RbAgHfTe3 (space group P21/m) by AMSET without the carriers' screening of phonons (r2SCAN's bands fitted to HSE06's, with spin-orbit coupling) → fraction of electron scattering due to polar phonons in the pure crystal at 600 K 98 %, AMSET n-type PF_best/PF_worst at 600 K and the optimal doping for the best axis 222.2, n-type PF_max at 600 K (AMSET, best axis) 12.7 μW/(cm K²), electron conductivity σ_n at 600 K (10¹⁹ electrons/cm³, AMSET) 16 S/cm, μ_e (n = 10¹⁹ cm⁻³, 600 K, AMSET) 10 cm²/Vs
orthorhombic strontium zirconium trioxide (space group Pnma, no. 62) by r2SCAN meta-GGA → D_calc 5.42 g/cm^3, energy above the lowest-energy combination of other phases -38 meV/atom, E_coh per atom 6.79 eV per atom [experimental value: density 5.45 g/cm³]
delafossite CuAlO2 (space group R-3m), temperature: 300, carriers: electrons, doping: 19 by r2SCAN meta-GGA → AMSET n-type PF_best/PF_worst at 300 K and the optimal doping for the best axis 2.9, peak n-type ZT at 300 K with an assumed lattice thermal conductivity 0.15, electron DP constant 7.0 eV, ε_inf specified in the AMSET settings 5.3, static dielectric constant ε_s (AMSET input) 9.1
Dy2PdGa3 (space group Cm, no. 8) by anisotropic Eliashberg theory in r2SCAN → anisotropic Eliashberg T_c (r2SCAN) 0.4 K
mercury(I) nitrate (space group P21, no. 4) by rev-vdW-DF2 → average volume per atom 15.6 A^3/atom [experimental value: volume 15.12 Å³/atom (diffraction)]
CdAl12O19 (space group P63/mmc, no. 194) by r2SCAN meta-GGA → r2SCAN high-frequency relative permittivity 3.25
Sc2SeS2 (space group Immm) by AMSET (r2SCAN's bands fitted to HSE06's, with spin-orbit coupling) → fraction of hole scattering due to polar phonons in the pure crystal at 300 K 98 %, thermoelectric power factor (PF) anisotropy ratio, best/worst axis, with hole doping optimized for the best axis (AMSET, T = 300 K) 3.3, maximum p-type power factor along the best axis at 300 K from AMSET 30.6 μW/(cm K²), p-type conductivity at p = 10¹⁹ cm⁻³ and 300 K (AMSET) 155 S/cm, AMSET-calculated mobility at 300 K for a hole concentration of 10¹⁹ cm⁻³ 97 cm²/Vs
hexaindium heptasulfide (space group P21/m, no. 11) by a photodiode's simulation (drift-diffusion, with HSE06's gap and AMSET on r2SCAN's bands) → photodiode 3 dB bandwidth 3.30 GHz, efficiency-bandwidth product 2.88 GHz, saturation current density J_sat 1376.3 A/cm², QE (λ = 580 nm) 87 %
Hf3ZrC2 (space group R-3m, no. 166) by r2SCAN meta-GGA → ΔH_f -0.73 eV per atom
InSiS3 (space group P1, no. 1) by r2SCAN+rVV10 → shear modulus μ 16 GPa, modulus of elasticity 40 GPa
MgV13O18 (space group P1), gap: own, wavelength: 227, thickness: 500 by r2SCAN+U with independent particles and r2SCAN+U's gap, where absorption reaches 1 per μm (remark: by direct transitions alone, 0.02 eV above the indirect gap) → absorption onset (α = 1 μm⁻¹) 0.74 eV
LuMoO4 (space group C2/c, no. 15) by HSE06 hybrid DFT → cutoff MFP giving half of the total lattice thermal conductivity at 300 K by the BTE with the HSE06 hybrid functional 32.2 nm, relative weight of the four-phonon channel in the scattering of phonons that carry heat, from HSE06-based Boltzmann transport at 300 K 5.0 %
Y2SiSe (space group I41/amd, no. 141), temperature: 300 by Boltzmann equation in the hybrid HSE06 (remark: without scattering by electrons; metallic, and in good metals electrons carry most of the heat; the lattice part leaves out scattering by electrons, so may be too high) → average lattice thermal conductivity at 300 K from the Boltzmann transport equation (HSE06) 20.76 W/m-K, κ_L along the lowest-κ direction at 300 K (HSE06, BTE) 18.06 W/m-K, HSE06 Boltzmann-transport lattice thermal conductivity anisotropy (highest/lowest direction) at 300 K 1.22
CaZn10Al2(111) surface (space group Fmmm, no. 69) by r2SCAN meta-GGA → specific surface energy 0.85 J m-2
MgRu2Si2 (space group I4/mmm) by r2SCAN meta-GGA → electrical resistivity of a square nanowire 8 nm wide at 300 K (r2SCAN, with any SOC correction) 45.6 uOhm cm, r2SCAN Drude scattering time τ of electrons at 300 K, including any SOC correction 37.6 fs, electrical resistivity due to phonon scattering at 77 K in the Ziman approximation, using r2SCAN with any correction for spin-orbit interaction 2.00 uOhm cm, unscreened free-carrier plasma energy (r2SCAN meta-GGA, any SOC correction included) 3.00 eV, temperature coefficient of the phonon-limited resistivity at 300 K (r2SCAN, with any spin-orbit correction) 0.380 % per K, maximum-to-minimum directional resistivity ratio 1.84
CuPS3 (space group P42/mnm, no. 136) by r2SCAN meta-GGA → ΔH_f -0.31 eV per atom